{"compound": "NbMoS3Se", "space_group": "Cm", "system": "2D sheet, 1 ML", "method": "TM", "net spin moment [μB per atom]": 0.00}
{"compound": "MgFe3C", "space_group": "Pm-3m", "method": "r2SCAN meta-GGA", "net spin moment [μB per atom]": 1.40}
{"compound": "CsNiBr3", "space_group": "P63/mmc", "system": "(11-20) surface, 11.1 Å film", "method": "HSE06 hybrid DFT", "net spin moment [μB per atom]": 0.40}
{"compound": "Fe2CuCo2Pt4", "space_group": "C2/m", "method": "r2SCAN meta-GGA", "net spin moment [μB per atom]": 1.23}
{"compound": "LaMn2SiN", "space_group": "Cmcm", "system": "(100) surface, 3.8 Å film", "method": "HSE06 hybrid DFT", "remark": "not the ground state", "net spin moment [μB per atom]": 1.48}
{"compound": "FeNiPt5", "space_group": "Imm2", "method": "DFT (PBEsol)", "net spin moment [μB per atom]": 0.68}
{"compound": "VRu3Si2", "space_group": "P4/mmm", "system": "(110) surface, 6.2 Å film", "method": "DFT (PBEsol)", "net spin moment [μB per atom]": 0.00}
{"compound": "Fe2AlB2", "space_group": "P4/mbm", "method": "r2SCAN meta-GGA", "net spin moment [μB per atom]": 0.60, "experiment": "FeAl0.5B (alloy, Cmmm): saturation moment per atom = 0.488 μB (5 K, SQUID saturation magnetization)"}
{"compound": "Fe2Zr2CSi2", "space_group": "C2/m", "system": "(100) facet, 11.9 Å thick layer", "method": "DFT (PBEsol)", "net spin moment [μB per atom]": 0.19}
{"compound": "Mn5Fe", "space_group": "Cmmm", "system": "(100) facet, 10.5 Å thick layer", "method": "DFT (PBEsol)", "remark": "doubtful: the cells may be in different spin or electronic states, so their differences needn't come from the stated change", "net spin moment [μB per atom]": 0.40}
{"compound": "CaVAs2O8", "space_group": "C2/m", "system": "(100) surface, 12.0 Å film", "method": "EV93", "net spin moment [μB per atom]": 0.03}
{"compound": "Fe4ZnGa", "space_group": "C2/m", "system": "(010) facet, 4.0 Å thick layer", "method": "HSE06 hybrid DFT", "net spin moment [μB per atom]": 1.97}